Calculated properties

According to r2SCAN meta-GGA, Zr₃SnH in Pm3̄m has a magnetization M of 0.0 Bohr magnetons per atom.

At the DFT (PBE) level, Y₂CuO₂Se₂ in P4̄m2 shows a cell volume per atom of 18 Å³/atom.

According to DFT (PBE), DyPdSn in Pnma (remark: 4f levels left out) has a theoretical Eg of 0.0 eV.

According to HSE06 hybrid DFT, Hf₂N₂S in P3̄m1 has a theoretical smallest direct gap of 2.99 eV.

According to DFT (PBE), CuZn₂AlS₄ in I4̄ has a D_calc of 3.73 g/cm^3, a ΔE vs. competing phases of 3 meV/atom and a cohesive energy Ec of 3.49 eV per atom.

According to r2SCAN meta-GGA, MgZrN2 in I41/amd has a modulus of elasticity in shear of 142 GPa and a modulus of elasticity of 345 GPa.

At the r²SCAN with independent particles and HSE06's gap, at 589 nm level, ZnBeS₂ in I4̄2d (gap: HSE06, wavelength: 589, thickness: 500) shows a refractive index at a wavelength of 589 nm of 2.34 and a double refraction for 589 nm light of 0.031.

According to r2SCAN meta-GGA, KAg(IO₃)₂ in P1̄ has a magnetization M of 0.0 Bohr magnetons per atom.

At the r2SCAN meta-GGA level, MnBe₂ in P6₃/mmc shows a modulus of elasticity in shear of 152 GPa and a modulus of elasticity of 304 GPa.

According to DFT (PBE), Li6BN3 in R-3c has a cell volume per atom of 8 Å³/atom.

According to the Hubbard-I limit (on PBEsol, with multiplets scaled to measurement), Sm₃ZrBi₅ in P6₃/mcm has an energy of the unoccupied 4f level above the Fermi level of 0.62 eV and a lanthanide valence in the Hubbard-I approximation of 3.

According to DFT (PBE), LaRh₂Sn₂ in P4/nmm has a formation energy from the elements of -0.7 eV per atom.

According to r²SCAN+U, Co₂VO₄ in Cm has a magnetization M of 0.6 Bohr magnetons per atom. Experiment gives Co2VO4 (spinel, Fd-3m) a saturation moment per atom of 0.03 μB (4.2 K).

According to r2SCAN meta-GGA, NiRhSi2 in Pmn21 has a D_calc of 6.97 g/cm^3, a ΔE vs. competing phases of 3 meV/atom, a cohesive energy Ec of 5.52 eV per atom and a DOS at the Fermi level of 0.27 per eV per atom.

According to r²SCAN0, TlBeSiF7 in P3m1 has a cell volume per atom of 15 Å³/atom.

According to r2SCAN meta-GGA, Na₅VO₄F₂ in P2₁ has a r2SCAN-calculated ε_inf of 2.28.

According to HSE06 hybrid DFT, BaSc₂O₄ in Cmcm has a theoretical Eg of 4.2 eV.

At the r²SCAN+U level, PdVF₆ in P1̄ shows a D_calc of 4.37 g/cm^3 and a ΔE vs. competing phases of -22 meV/atom.

According to r2SCAN meta-GGA, MnRh₂S₄ in Fd3̄m has a D_calc of 5.15 g/cm^3 and a cohesive energy Ec of 4.48 eV per atom.

According to r²SCAN+rVV10, Sr₂(SO₄)₂·H₂O in P3₁21 has a theoretical smallest direct gap of 6.28 eV.

According to r²SCAN+rVV10, molybdenum(VI) nitride trichloride in P1̄ has a formation energy from the elements of -0.9 eV per atom.

At the r2SCAN meta-GGA level, TlPdF₃ in P6₃/mmc shows a formation energy from the elements of -1.6 eV per atom.

At the r2SCAN meta-GGA level, CaCoIn₂ in Cmcm (spin-unpolarized) shows a D_calc of 6.41 g/cm^3, a cohesive energy Ec of 3.08 eV per atom and a DOS at the Fermi level of 0.75 per eV per atom.

According to r2SCAN meta-GGA, elpasolite Rb₂NaYF₆ in Fm3̄m has a D_calc of 3.83 g/cm^3, a ΔE vs. competing phases of 3 meV/atom and a cohesive energy Ec of 4.78 eV per atom.